First-principles data

1. ZrTiGe (P-62m): r2SCAN density of states within about 0.2 eV of the Fermi level 0.588 states/eV per atom
2. MnFe4Pt3 (Pmm2): HSE06 (remark: not the ground state; doubtful: the cell isn't fully relaxed) volume 14.3 Å³/atom
3. Rb2Al2Se3S (Pm): HSE06 calculated smallest direct gap 3.943 eV, median energy of the optical transitions 7.442 eV
4. scheelite-type LuVO4 (I41/a): MS1 calculated smallest direct gap 2.923 eV; vs observed: LuVO4 (I41/amd): band gap = 3.87 eV (luminescence excitation spectra)
5. C6H6Se6 (P2_1/c), using the C6H6S6 cell parameters: r²SCAN+D3(BJ) mean distance to the nearest neighbour 1.361 Å, mean distance from the Se site to its first shell of neighbours 1.923 Å
6. MgHg4Se2Te3 (C2/m): r2SCAN (remark: doubtful: it includes the strain energy of another functional's geometry) energy of formation -0.26 eV/atom
7. CaGeCl4 (C2/m), using the CaSnCl4 cell parameters: r²SCAN+rVV10 hole mass (harmonic mean over directions) 1.318 m_e
8. K2Zr2O5 (C2/m): B3LYP calculated band gap 5.60 eV
9. K4WO5 (I4), (110) biaxial strain, ε = +2%: HSE06 calculated smallest direct gap 4.649 eV, energy relative to the unstrained cell 0.400 meV/atom, mean in-plane stress, positive in tension 0.346 GPa
10. Tl2Ga2Se3S (Fmm2): r2SCAN density 6.508 g/cm³, mean distance to the nearest neighbour 2.580 Å, lattice constant a 6.396 Å, lattice constant b 11.38 Å, lattice constant c 11.46 Å, mean distance from the Tl site to its 10 nearest neighbours 3.391 Å
11. Hf9Cd3CN2 (P-3m1): r2SCAN energy of formation -0.68 eV/atom
12. U2Pd2Sn (P4/mbm): PET-OMat-S (machine-learned potential) volume 22.3 Å³/atom
13. LaSn2BiO6 (R-3), ε = +1.5% along [11-20], all other strain components zero: PBEsol mean electron mass 0.93 m_e
14. Zn5HgSiO8 (Immm): r2SCAN mean electron mass 0.23 m_e
15. Ti3MoSi4 (Pm), (001)-plane biaxial strain: -4.5%, cell clamped out of plane: r2SCAN density of states within about 0.2 eV of the Fermi level 0.478 states/eV per atom, energy relative to the unstrained cell 89.06 meV/atom, mean in-plane stress, positive in tension -23.61 GPa
16. Ag2B2S3Se (P1), ordered, space group P1, 40% unlike pairs: HSE06 (remark: doubtful: a label or description may not fit the structure that was computed) energy relative to the C2 order with 46% unlike pairs 3.082 meV/atom
17. Au2Zn3Ga3 (R32): HSE06 volume 16.3 Å³/atom
18. tetragonal SiS2 (I-42d): PET-MAD-S 1.6 (machine-learned potential) volume 22.4 Å³/atom; vs observed: volume = 21.34 Å³/atom (diffraction)
19. MgPbZn2Te4 (Amm2): HSE06 density 5.250 g/cm³, mean distance to the nearest neighbour 2.756 Å, lattice constant a 4.490 Å, lattice constant b 9.210 Å, lattice constant c 13.35 Å, mean distance from the Pb site to its 4 nearest neighbours 3.068 Å
20. Ca2CuInO3S (P4/nmm): MACE-MPA-0 (machine-learned potential) (remark: without LO-TO splitting) top optical phonon 664 cm-1
21. TiSnPtSe6 (P3m1), under uniaxial strain of -1% in the [1-100] direction: rev-vdW-DF2 density of states within about 0.2 eV of the Fermi level 0.239 states/eV per atom, energy relative to the unstrained cell 0.727 meV/atom, uniaxial stress, positive in tension -0.990 GPa
22. La2YCu3O6 (C2/m), (001) biaxial strain, ε = +3%: r2SCAN (remark: doubtful) mean electron mass 0.72 m_e
23. Co2Pd2Cu3 (Imm2): r2SCAN net moment 0.63 μB/atom
24. B19 MoRh (Pmma), -1% biaxial strain in the (100) plane: PBEsol volume 14.1 Å³/atom
25. ZrTaMo4 (Cmmm): EAM (force field) volume 16.8 Å³/atom
26. CrSb2O6 (P4_2/mnm): TM net moment 0.32 μB/atom
27. MgGa2SnN4 (Amm2): MS1 (remark: doubtful: it includes the strain energy of another functional's geometry) energy relative to the I-42m order 59.23 meV/atom
28. Ti3CrCN (Amm2), on the lattice of Ti3MoCN: PBEsol+DMFT largest lasting moment of a d shell in the paramagnet 0.744 μB, largest instantaneous moment of a d shell 2.155 μB, mass enhancement of the quasiparticles 1.609
29. Lu3Sb2Te (P63/mmc): PET-MAD-S 1.6 (machine-learned potential) elastic constant C44 58.42 GPa, Poisson's ratio (Hill average) 0.238, longitudinal speed of sound in a polycrystal 3.694 km/s, transverse speed of sound in a polycrystal 2.167 km/s, elastic Debye temperature 236.7 K
30. Sn2Pb2HgTe5 (Cm): PET-OMat-S (machine-learned potential) (remark: without LO-TO splitting) top optical phonon 108 cm-1
31. Sn4Si3Ge (P3m1), (0001) biaxial strain, ε = +1.5%: PBEsol energy relative to the unstrained cell 4.724 meV/atom, mean in-plane stress, positive in tension 1.891 GPa
32. CrMnPt6 (P4/mmm), (110) biaxial strain, ε = -2%: r2SCAN density of states within about 0.2 eV of the Fermi level 1.012 states/eV per atom, spin polarisation near the Fermi level 41.05 %, largest spin moment on one atom 4.048 μB, mean in-plane stress, positive in tension -7.321 GPa